DFT results

HSE06+D3 run on K3SbTe3 (R3m, rhombohedral) finished: volume per atom = 36 Å3/atom [expt.: K3SbTe3 (P213): volume 40.09 Å³/atom (diffraction)]
DFT (r2SCAN) run on Nd7VO4Se8 (Pbam, orthorhombic), (120) facet (remark: perhaps lowered by a distortion) finished: surface energy γ = 0.7 J m⁻²
r2SCAN+rVV10 run on 2H-VS2, (0001) facet finished: VBM depth below vacuum = 6.2 eV
r2SCAN+rVV10 run on Cs2Mo3Re3Sb3Se3 (P-6, hexagonal) finished: incompressibility = 33 GPa
the study of a defect (r2SCAN, against HSE06's band edges, with one trapped carrier's self-interaction removed) run on LaSbO3 (Pnma, orthorhombic), substitutional nitrogen on the oxygen site finished: mid-gap defect formation energy in the most favourable chemical-potential limit = 2.24 eV
r2SCAN+rVV10 run on orthorhombic CsPbBr3 (Pnma, orthorhombic), (110) facet finished: surface energy γ = 0.3 J m⁻²
DFT (r2SCAN) run on Ba3Ca4H12BrCl (P-6, hexagonal) finished: net spin moment = 0.0 μB/atom
DFT (r2SCAN) run on scandium hafnium nitride Sc5Hf3N8 (R-3m, rhombohedral) finished: shear modulus of elasticity = 184 GPa, Young's modulus of elasticity = 439 GPa
DFT (r2SCAN) run on sodium lithium fluoride NaLiF2 (P4/mmm, tetragonal), (110) facet finished: surface energy γ = 0.3 J m⁻²
DFT (r2SCAN) run on RbMo2HgSb5 (I4/mcm) finished: crystallographic density Dx = 7.00 g/cm3, E_coh = 2.78 eV/atom, electronic DOS g(EF) = 0.387 per eV per atom
r2SCAN+U run on lithium zinc molybdenum oxide Li2ZnMo2O8 (P1, triclinic) finished: net spin moment = 0.0 μB/atom
r2SCANh run on Mg8Be8Sn16BiP31 (P1, triclinic) finished: E_form = -0.3 eV/atom
DFT (r2SCAN) run on Ni9SiTe2 (I4/mmm) finished: calculated VBM–CBM gap = 0.0 eV
HSE06+D3 run on BiScS3 (Pnma) (remark: with spin-orbit coupling) finished: energy relative to the most stable decomposition products = 32 meV atom⁻¹
DFT (r2SCAN) run on Cu2ZnSiS4 (P-42_1m, tetragonal) finished: crystallographic density Dx = 4.03 g/cm3, energy relative to the most stable decomposition products = 24 meV atom⁻¹, E_coh = 3.87 eV/atom [expt.: Cu2ZnSiS4 (α, orthorhombic): density 3.964 g/cm³ (X-ray density)]
r2SCAN+rVV10 run on zirconium indium nitride Zr3InN (Cmcm, orthorhombic), (010) facet finished: workfunction = 4.0 eV
DFT (r2SCAN) run on AcAl2 intermetallic (I4_1/amd, tetragonal), (112) facet finished: workfunction = 3.5 eV
DFT (r2SCAN) run on magnesium rhodium copper antimonide Mg2RhCuSb2 (P-4m2, tetragonal) finished: volume per atom = 20 Å3/atom
DFT (r2SCAN) run on Sr6ScAl(BO3)6 (R-3, rhombohedral) finished: net spin moment = 0.0 μB/atom
DFT (r2SCAN) run on tantalum platinum carbide Ta2Pt2C (P-3m1, trigonal) finished: crystallographic density Dx = 17.44 g/cm3, energy relative to the most stable decomposition products = 200 meV atom⁻¹, E_coh = 7.54 eV/atom, electronic DOS g(EF) = 0.80 per eV per atom
r2SCAN+rVV10 run on Yb4Mg2Sb2S3 (P-3m1, trigonal), (01-13) facet finished: workfunction = 2.9 eV
DFT (r2SCAN) run on barium hafnium oxide Ba6HfO8 (Fm-3m, cubic) finished: crystallographic density Dx = 6.02 g/cm3, energy relative to the most stable decomposition products = 67 meV atom⁻¹, E_coh = 5.76 eV/atom
r2SCAN+rVV10 run on zinc cobalt selenide ZnCoSe2 (I-42d, tetragonal) finished: shear modulus of elasticity = 28 GPa, Young's modulus of elasticity = 74 GPa
DFT (r2SCAN) run on CoNi2 intermetallic (P-3m1, trigonal), (0001) facet, slab: large finished: r²SCAN adsorption energy of H2O = -0.42 eV